DFT results

silicon carbide [P3m1, trigonal]; PBEsol; lattice parameter along the a axis: 3.082 Å; lattice parameter c: 7.833 Å; mass density: 3.101 g/cm^3; mean distance to the closest neighbouring atom: 1.796 Å; vs experiment: SiC (2H wurtzite, P63mc): density 3.2 g/cm³ (single crystal, X-ray density, X-ray diffraction)
InGaO3 [R3c, rhombohedral], -1% biaxial strain in the (10-10) plane; MACE-MPA-0 (machine-learned potential); atomic volume: 11.3 Å³ per atom; vs experiment: unstrained InGaO3 (P63/mmc): volume 11.42 Å³/atom (diffraction)
tetragonal silicon disulfide, -4.5% uniaxial strain along [100]; LDA; calculated direct band gap: 2.549 eV
ordered WSe0.25Te1.75 [P3m1, trigonal]; rev-vdW-DF2; mass density: 9.522 g/cm^3; mean distance to the closest neighbouring atom: 2.707 Å; lattice parameter along the a axis: 3.506 Å; ⟨d⟩ from the W site to its 6 NNs: 2.714 Å
TiMoAlC [P-3m1, trigonal], +2% biaxial strain in the (0001) plane; PBE+rVV10L; electronic DOS in a window of about ±0.2 eV centered on the Fermi energy: 0.297 states/eV per atom
WGeSi2O8 [P3m1, trigonal]; r2SCAN; atomic volume: 20.3 Å³ per atom
C40 vanadium disilicide [P6_422, hexagonal]; PBEsol; atomic volume: 12.5 Å³ per atom; vs experiment: volume 12.82 Å³/atom (diffraction)
ordered CdS0.75Se0.25 [Pmm2, orthorhombic]; WC; calculated direct band gap: 0.661 eV
ordered Ga0.5Al0.5N [P3m1, trigonal], +1.2% uniaxial strain along [1-100]; PBE; lattice parameter along the a axis: 3.198 Å; lattice parameter c: 15.39 Å; mass density: 4.594 g/cm^3; mean distance to the closest neighbouring atom: 1.926 Å; minimum first-shell distance around N: 1.909 Å; distance from N to its farthest first-shell neighbor: 1.988 Å
CdMnSe2 [C2/m, monoclinic], +1% biaxial strain in the (010) plane; optB88-vdW (remark: doubtful: the gap is so narrow that the bands may be crossed or inverted); calculated E_gap: 0.12 eV
magnesium metasilicate [C2/m, monoclinic], +1.5% biaxial strain in the (100) plane; LDA; distance from Si to its farthest first-shell neighbor: 1.707 Å; relative change in the (100) interplanar spacing: -1.420 %
hexagonal diamond silicon; LDA; B0: 93 GPa; vs experiment: Si (Fd-3m): bulk modulus 99 GPa (experimental reference value)